Simulation summary

Calculations on electrons in Pb2SiO4 in #2 with r²SCAN + spin-orbit coupling yield a S (900 K, doping 1e+18 cm⁻³) of -711 μV K⁻¹, a S (900 K, doping 1e+19 cm⁻³) of -513 μV K⁻¹, a S (900 K, doping 1e+20 cm⁻³) of -317 μV K⁻¹ and a S (900 K, doping 1e+21 cm⁻³) of -133 μV K⁻¹.
With HSE06 + spin-orbit coupling, we obtain for electrons in RbZnH2Se2O6Cl in #13 a maximum power factor divided by relaxation time at 300 K of 4.1 ×10¹⁰ W/(m K² s), a maximum power factor divided by relaxation time at 600 K of 8.5 ×10¹⁰ W/(m K² s) and a maximum power factor divided by relaxation time at 900 K of 13 ×10¹⁰ W/(m K² s).
With r²SCAN + spin-orbit coupling, we obtain for electrons in NdRbTe2 in #166 a S (300 K, doping 1e+18 cm⁻³) of -529 μV K⁻¹, a S (300 K, doping 1e+19 cm⁻³) of -332 μV K⁻¹, a S (300 K, doping 1e+20 cm⁻³) of -151 μV K⁻¹ and a S (300 K, doping 1e+21 cm⁻³) of -44 μV K⁻¹.
Calculations on GaCuSiSe4 in #82 with DFT (r2SCAN) yield an ε_inf of 7.46, an ε_ionic of 2.29, a refractive index n of 2.73, a birefringence Δn of 0.028, a sub-bandgap reflectance of 0.215 and an electronic polarizability volume of 26.6 Å³ per formula unit.
With DFT (r2SCAN), we obtain for Hf3Si2 in #127 (at a temperature of 300 K) (remark: metallic, and in good metals electrons carry most of the heat; the lattice part leaves out scattering by electrons, so may be too high) an electronic part of the thermal conductivity at 300 K derived from the electrical resistivity via the W–F law of 21 W/mK, an a-axis lattice thermal conductivity of 34 W/mK, a κL along b of 34 W/mK and a phonon thermal conductivity parallel to c of 36 W/mK.
With r²SCAN+rVV10, we obtain for AuK5O2I2 in #55 (at a temperature of 300 K) a frequency ω at which the normalized cumulative κL reaches 50% of 34 cm^-1 and a frequency ω at which the normalized cumulative κL reaches 90% of 97 cm^-1.
With r²SCAN+rVV10, we obtain for GaTeF in #58 an averaged Ga self-IFC of 205 N/m, an averaged Te self-IFC of 132 N/m and an averaged F self-IFC of 116 N/m.
Calculations on CrAlSe3 in #62 (at a temperature of 600 K) with DFT (r2SCAN) yield a lattice thermal conductivity of 5.9 W/mK, a lattice thermal conductivity κl in the absence of isotopic disorder of 6.0 W/mK, a lattice thermal conductivity at a grain size of 100 nm of 3.7 W/mK, a thermal diffusivity α (lattice only) of 3.5 mm²/s, a volumetric heat capacity at constant volume of 1.69 MJ/(m³ K) and a heat-capacity-weighted mean anharmonic linewidth relative to frequency (%) of 1.6.
Calculations on MnSn2O6 in P42/mnm (at 300 K) with r²SCAN+U yield a 50% quantile of the κL-weighted phonon frequency distribution for a 100 nm grain size of 118 cm^-1 and a 90% quantile of the κL-weighted phonon frequency distribution for a 100 nm grain size of 258 cm^-1.
With r²SCAN+U, we obtain for Ba4NdMn3O12 in R-3m (at 300 K) a median mean free path of heat-carrying phonons of 1.8 nm, a median vg of heat-carrying phonons of 1.9 km/s and a median lifetime of heat-carrying phonons of 1.2 ps.
With DFT (r2SCAN), we obtain for TaB2 in #141 a superconducting critical temperature Tc at μ* = 0.10 of 13 K and a superconducting critical temperature Tc at μ* = 0.16 of 7.0 K.
With DFT (r2SCAN), we obtain for Ca2SrS3 in #71 (at a temperature of 300 K) a median mean free path of heat-carrying phonons of 34 nm, a median vg of heat-carrying phonons of 3.0 km/s and a median lifetime of heat-carrying phonons of 12 ps.
With DFT (r2SCAN), we obtain for orthorhombic Mn2B an average phonon frequency ⟨ω⟩ of 348 cm^-1, a ΘD from the first moment of the phonon DOS of 668 K, a max. phononic bandgap width of 67 cm^-1, a ZPE of 64.8 meV/atom and a specific isochoric heat capacity cv at T = 298 K of 0.485 J g⁻¹ K⁻¹. In the lab, Mn2B (phase not stated) shows a Debye temperature of 320 K (calorimetric, low-temperature specific heat).
Calculations on PbLi8O6 in #148 with DFT (r2SCAN) yield a cell volume per atom of 9 Å3/atom. When it is measured, the volume is 9.24 Å³/atom (diffraction).
Calculations on Mg3ZnO4 in Pmmm with DFT (r2SCAN) yield a vibrational contribution to the free energy at 50 K of 68 meV/atom, a vibrational contribution to the free energy at 100 K of 68 meV/atom, a vibrational contribution to the free energy at 200 K of 62 meV/atom, a vibrational contribution to the free energy at 298 K of 49 meV/atom, a vibrational contribution to the free energy at 600 K of -26 meV/atom and a vibrational contribution to the free energy at 1000 K of -181 meV/atom.
Calculations on LaSbO4 in C2/c with DFT (r2SCAN) yield a per-axis rms displacement of La atoms from equilibrium at 0 K of 0.032 angstrom, a per-axis rms displacement of Sb atoms from equilibrium at 0 K of 0.030 angstrom and a per-axis rms displacement of O atoms from equilibrium at 0 K of 0.056 angstrom.
Calculations on GaF3 in #63 (at a temperature of 600 K) with DFT (r2SCAN) yield a lattice thermal conductivity of 3.0 W/mK, a lattice thermal conductivity κl in the absence of isotopic disorder of 3.0 W/mK, a lattice thermal conductivity at a grain size of 100 nm of 2.7 W/mK, a thermal diffusivity α (lattice only) of 1.0 mm²/s, a volumetric heat capacity at constant volume of 2.90 MJ/(m³ K) and a heat-capacity-weighted mean anharmonic linewidth relative to frequency (%) of 5.1.
With HSE06 + spin-orbit coupling, we obtain for electrons in Bi2TeS2 in #160 a S (600 K, doping 1e+18 cm⁻³) of -230 μV K⁻¹, a S (600 K, doping 1e+19 cm⁻³) of -203 μV K⁻¹ and a S (600 K, doping 1e+20 cm⁻³) of -92 μV K⁻¹.
With DFT (r2SCAN), we obtain for BaP10 in Cmc21 an ε_inf of 8.72, an ε_ionic of 3.90, a refractive index n of 2.95, a birefringence Δn of 0.475, a sub-bandgap reflectance of 0.244 and an electronic polarizability volume of 43.4 Å³ per formula unit.
With DFT (r2SCAN), we obtain for ZrSr4N4 in #2 (at a temperature of 600 K) a lattice thermal conductivity of 1.7 W/mK, a lattice thermal conductivity κl in the absence of isotopic disorder of 1.7 W/mK, a lattice thermal conductivity at a grain size of 100 nm of 1.4 W/mK, a thermal diffusivity α (lattice only) of 0.82 mm²/s, a volumetric heat capacity at constant volume of 2.01 MJ/(m³ K) and a heat-capacity-weighted mean anharmonic linewidth relative to frequency (%) of 6.6.
Calculations on CuCrO2 in P63/mmc with r²SCAN+U and HSE06 yield a highest longitudinal-optic (LO) polar mode frequency of 772 cm^-1.
Calculations on I-Cu2MoS4 in I-42m (at 600 K) with r²SCAN+rVV10 yield a lattice thermal conductivity along the a axis within a single 100 nm grain of 3.6 W/mK, a κL ∥ b (within one 100 nm grain) of 3.6 W/mK and a κL along c in a single 100 nm grain of 0.55 W/mK.
Calculations on VMg2O4 in #141 with r²SCAN+U yield a sum of the 0 K compliance matrix elements S11 and S12 of 3.49 1/TPa, a s13(0 K) of -1.35 1/TPa and a s33(0 K) of 4.52 1/TPa.
With DFT (r2SCAN), we obtain for Ca4Ti3O10 in Pbca a per-axis rms displacement of Ca atoms from equilibrium at 0 K of 0.049 angstrom, a per-axis rms displacement of Ti atoms from equilibrium at 0 K of 0.040 angstrom and a per-axis rms displacement of O atoms from equilibrium at 0 K of 0.057 angstrom.